Calculated properties

Formula & Symmetry & System & Functional & Result & observed \\
\hline
AgHf$_2$Pd$_3$ & P4mm & - & rMS-RPBEl & density of states within about 0.2 eV of the Fermi energy 0.360 states/eV per atom & - \\
B2 AgCd & - & +1.5% (001) biaxial strain & GGA-PBEsol & lowest zone-center optical phonon frequency (negative if imaginary) 132.8 1/cm & - \\
Ga4P2AsSb & P3m1 & -1.5% biaxial strain in the (0001) plane & HSE & calculated E$_g$ (direct) 0.440 eV & - \\
GeO$_4$Ti & I4$_1$/amd & - & GGA-PBEsol & single-crystal elastic constant C33 383.4 GPa; single-crystal elastic constant C44 90.67 GPa; Hill-averaged Poisson ratio 0.341; v$_L$ (polycrystal) 8.140 km s⁻¹; transverse acoustic velocity v$_T$ in polycrystalline form 4.002 km s⁻¹; Debye temperature from elastic constants 612.0 K & - \\
CaLu$_3$Se$_4$ & Cmmm & - & SevenNet-0 (machine-learned potential) & lowest zone-center optical phonon frequency (negative if imaginary) 12.53 1/cm & - \\
O$_5$Ta$_2$ & P-1 & - & LDA & calculated energy gap 3.11 eV & O5Ta2 (Amm2): band gap = 4.0 eV (powder, diffuse reflectance) \\
GeNb$_3$O$_6$ & P6$_3$22 & -0.8% (0001) biaxial strain & optPBE-vdW & V/N 13.3 A^3/atom & - \\
C$_{16}$H$_{24}$Cl$_2$N$_2$O$_4$ & P-1 & -2% (001) biaxial strain & HSE06+D3 & lattice parameter a 5.100 Å; b-axis lattice constant 8.557 Å; cell length c 10.45 Å; ρ$_{calc}$ 1.536 g/cm3; mean nearest-neighbour distance 1.149 Å; shortest O–X distance (X in the first shell) 1.237 Å & C16H24Cl2N2O4 (P-1): a = 5.124, b = 8.706, c = 10.451 Å (on the paper's own axes) \\